DFT (r2SCAN) predicts that Cs2NaScF6 (space group Fm-3m) (remark: doubtful) has a conduction-band effective mass of 7.44 m₀. PBEsol+SOC predicts that Ga1 Ge1 La1 (space group #187) (remark: doubtful) has an electronic DOS in a window of about ±0.2 eV centered on the Fermi energy of 0.272 states/eV per atom. PET-MAD-S 1.6 (machine-learned potential) predicts that As1 Ga1 In1 N1 (space group #160) (biaxially strained by -1.2% in the (0001) plane) has a V/N of 19 Å³ per atom. DFT (PBE) gives Cu3 Ni3 Sn2 (space group #38) (biaxially strained by -1.5% in the (001) plane) a largest Sn–ligand distance in the first coordination shell of 2.770 angstrom and a lattice strain perpendicular to the (001) planes of 1.726 %. DFT (r2SCAN) predicts that As2 Ba1 Pd2 (space group #123) has a formation enthalpy of -0.9 eV/atom. BLYP gives a freestanding sheet of S2 Ta1 a calculated bandgap of 0.0 eV. r2SCAN+D3(BJ) predicts that W2MoS6 (space group P3m1) (-3% biaxial strain in the (0001) plane) has an a-axis length of 3.075 angstrom, a cell parameter along the c axis of 18.84 angstrom, a mass density of 7.063 g/cm^3, an average nearest-neighbor distance of 2.384 angstrom, a shortest S–neighbor distance in the first coordination shell of 2.380 angstrom and a largest S–ligand distance in the first coordination shell of 2.386 angstrom. DFT (LDA) gives Ge2 Si1 (space group #164) a V/N of 21 Å³ per atom. DFT (LDA) gives Cl2 I1 Li1 (space group #166) a mean high-frequency relative permittivity of 3.407 and a polarization-averaged long-wavelength refractive index of 1.846. HSE06@PBE predicts that ordered GeS0.5Se0.5 (space group #14) has a calculated bandgap of 1.4 eV. Experiment gives GeS0.5Se0.5 (alloy, Pnma) a band gap of 1.28 eV (optical absorption). MEAM (force field) predicts that Mn3Fe8Co (space group R32) (-0.75% uniaxial strain along [1-100]) has a total energy per atom referenced to zero strain of 0.184 meV atom⁻¹ and a tension-positive uniaxial stress of -0.649 GPa. DFT (PBE) predicts that Al2 C3 Hf5 (space group #166) has an a-axis length of 3.283 angstrom, a cell parameter along the c axis of 51.12 angstrom, a mass density of 10.25 g/cm^3 and an average nearest-neighbor distance of 2.411 angstrom.